PW91 predicts that the (110) facet of cadmium telluride (9.3 Å slab) has an ionization potential of 5.33 eV. When the (110) surface of CdTe (F-43m) is measured, the ionisation energy is 5.78 eV ((110) face, photothreshold).
GGA-PBEsol gives the yttrium scandium niobium oxide YScNb₂O₈ in P2 a lattice constant a of 5.007 Å, a lattice constant b of 5.397 Å and a lattice constant c of 5.155 Å.
GGA-PBE gives the (10-10) surface of hcp Ru in P63/mmc (14.0 Å film) a density of states within about 0.2 eV of the Fermi level of 1.283 states/eV per atom.
GGA-PBE gives the (100) facet of intermetallic PdAg₃ in Pnnm (5.0 Å slab) a mean distance to the nearest neighbour of 2.815 Å, a distance between the film's outermost nuclei of 3.881 Å and a shortest distance between two atoms of 2.785 Å.
SevenNet-l3i5+D3(BJ) (machine-learned potential) gives arsenic(III) selenide in C2/m a volume of 23.1 Å³/atom. In experiments on it, the volume is 23.13 Å³/atom (diffraction).
HSE gives the (112̄0) facet of CdHgSSe in R3m (4.2 Å slab) a theoretical band gap of 2.46 eV.
GGA-PBEsol predicts that Sn(In) in indium gallium aluminum phosphide InGaAlP₃ in P3m1 (sublattice concentration 1/4) (remark: doubtful: it includes the strain energy of another functional's geometry) has a substitution energy of 1.02 eV.
GGA-PBEsol predicts that neutral Fᵢ in magnesium manganese oxide MgMn₄O₆ in P1̄ (33-atom supercell) has a theoretical widest gap near the Fermi level of 0.426 eV and a theoretical gap between filled and empty levels of 0.426 eV.
GGA-PBEsol gives the strontium platinum oxide Sr₄PtO₆ in R3̄c a theoretical widest gap near the Fermi level of 2.199 eV and a theoretical gap between filled and empty levels of 2.199 eV.
HSE gives a sheet of r-BN in R3m (2 layers) (remark: doubtful) an ionization potential of 6.55 eV.
GGA-PBEsol predicts that ordered Si₀.₁₂₅Ge₀.₈₇₅ in P3m1 has a lattice constant a of 3.983 Å and a lattice constant c of 13.03 Å.
GGA-PBEsol predicts that AlIn₃PAs₃ in Pm has a volume of 26.3 Å³/atom.
GGA-PBEsol predicts that Zr₃CN₂ in P3̄m1 (remark: without LO-TO splitting) has a highest zone-center phonon of 590 cm-1.
GGA-PBE gives the (11-20) surface of Cd5S3Se2 in R3m (4.3 Å film) a mean distance to the nearest neighbour of 2.512 Å, a distance between the film's outermost nuclei of 2.765 Å and a shortest distance between two atoms of 2.481 Å.
GGA-PBEsol predicts that Y₂Re₄Si₂BC in C2/m has a formation energy of -0.48 eV/atom.
GGA-PBE predicts that the (001) facet of nickel (15.8 Å slab) has a mean distance to the nearest neighbour of 2.467 Å, a distance between the film's outermost nuclei of 13.96 Å and a shortest distance between two atoms of 2.441 Å.